Computed values

Compound  Space group  System  Method  Remark  Result  measured
orthorhombic Ca₂Pd₂O₅  Pbam  -  r2SCAN  -  net spin moment 0.00 Bohr magnetons per atom  -
Ni3HfO5  P21/c  -  r2SCAN+U  -  maximum local moment m_max 1.67 μ_B; magnetic polarization J 0.00 T; energy change from FM to the most stable non-FM ordering -91 meV per magnetic atom  -
triclinic Hg₅GaP₂O  P1̄  -  r2SCAN+rVV10  -  heat of formation -0.40 eV/atom  -
orthorhombic CoBr₂  Pnnm  -  HSE06  -  calculated minimum direct band gap 3.43 eV  CoBr2 (P-3m1): band gap 3.0 eV (film, 1 layer, scanning tunnelling spectroscopy)
triclinic HgZn₂In₄Se₉  P1  (001) slab  r2SCAN+rVV10  -  surface energy σ 0.56 J m⁻²  -
YCuS2  P3m1  reaction: anode_Li  the RPA on a reaction (on r2SCAN's orbitals, with some energies from r2SCAN)  from its rivals  mean discharge potential against lithium with a lower cut-off of 0.05 V from the random-phase approximation (RPA) 0.81 V  -
CaCr6Sn  P21/m  -  r2SCAN  -  maximum local moment m_max 3.10 μ_B; magnetic polarization J 0.00 T; absolute spin polarisation at the Fermi level 0.00 %  -
W3Ru3Cd  P-3m1  -  r2SCAN  -  heat of formation 0.16 eV/atom  -
triclinic MnCrOF₂  P1̄  -  r2SCAN+U  -  heat of formation -2.44 eV/atom  -
tetragonal CoScVS₄  P4₁22  -  r2SCAN+rVV10  -  heat of formation -1.20 eV/atom  -
rhombohedral BiAlO₃  -  -  optB86b-vdW  -  density ρ 8.46 g/cm^3; E_compound − E_competing phases 17 meV/atom  density 8.201 g/cm³ (perovskite, from unit-cell volume)
tetragonal Cr₅Ge  P4₂/mmc  -  r2SCAN  -  density ρ 7.72 g/cm^3; E_compound − E_competing phases 197 meV/atom; energy of cohesion 3.36 eV/atom; DOS at the Fermi level 0.81 per eV per atom  -
tetragonal Co₃Ni  I4/mmm  -  r2SCAN  -  shear modulus 101 GPa; Young modulus 263 GPa  -
PtWSe4  P312  -  r2SCAN+rVV10  -  density ρ 8.65 g/cm^3; E_compound − E_competing phases 24 meV/atom; energy of cohesion 4.73 eV/atom  -
orthorhombic Na₂TeO₄  Pbcn  -  r2SCAN+rVV10  -  density ρ 4.40 g/cm^3; E_compound − E_competing phases -17 meV/atom; energy of cohesion 3.91 eV/atom  density 4.28 g/cm³ (orthorhombic, measured density)
hexagonal Sr₂HfVC₂N₂  P6₃/mmc  double counting: fixed, bands: r2scan, kelvin: 600  r2SCAN+DMFT at 600 K with a fixed double counting, paramagnetic  -  DMFT-calculated electronic gap of the paramagnet 0.0 eV; DMFT mass enhancement 1.13; coefficient of the T-linear electronic heat capacity per formula unit in DMFT 3.4 mJ/(mol K²); largest long-lived local moment along one axis in paramagnetic DMFT 0.13 μ_B; largest DMFT instantaneous on-site magnetic moment (z component) 1.64 μ_B  -
trigonal NiIn₂Sb₃  P3  -  r2SCAN+rVV10  -  net spin moment 0.00 Bohr magnetons per atom  -
tetragonal TiW₇  P4/mmm  (101) slab  r2SCAN  -  surface energy σ 3.74 J m⁻²  -
YNiBi  P4/nmm  -  r2SCAN  -  heat of formation -0.60 eV/atom  -
rhombohedral NiAl₂SiO₆  R3  (21̄1̄6) slab  r2SCAN  -  surface energy σ 1.70 J m⁻²  -
triclinic FrWCl₇  P1̄  -  r2SCAN  -  average volume per atom 34.2 Å3/atom  -
Zn4MoN4  P-421m  -  r2SCAN  -  average volume per atom 12.4 Å3/atom  -
hexagonal BAsF₆  P6₃/mmc  -  r2SCAN+rVV10  -  calculated VBM–CBM gap 3.09 eV  -
Be8BC2N  P4/mmm  (111) surface  r2SCAN  -  surface energy σ 1.43 J m⁻²  -
orthorhombic Cs₄CuGaSe₄  I222  -  r2SCAN+rVV10  -  heat of formation -1.15 eV/atom  -
orthorhombic RuAl₂Sn₄  Pmma  -  r2SCAN  -  average volume per atom 24.9 Å3/atom  -
orthorhombic KGe₂N₃  Cmc2₁  -  r2SCAN  -  heat of formation -0.27 eV/atom  -
W3Pb  P21/m  -  r2SCAN  -  average volume per atom 19.5 Å3/atom  -
Cs3NaGe2Si2  Pnma  (001) surface  r2SCAN  -  ionization potential 2.16 eV  -
AgAlI4  I-4  -  derived from r2SCAN and from the RPA on the volume (on r2SCAN's orbitals)  -  decrease in size with the random phase approximation 6.9 %  -
monoclinic HfZnP  P2₁/m  -  r2SCAN+rVV10  -  heat of formation -0.91 eV/atom  -
Ba3Mg4Hg2Bi6  C2/m  -  r2SCAN  -  heat of formation -0.66 eV/atom  -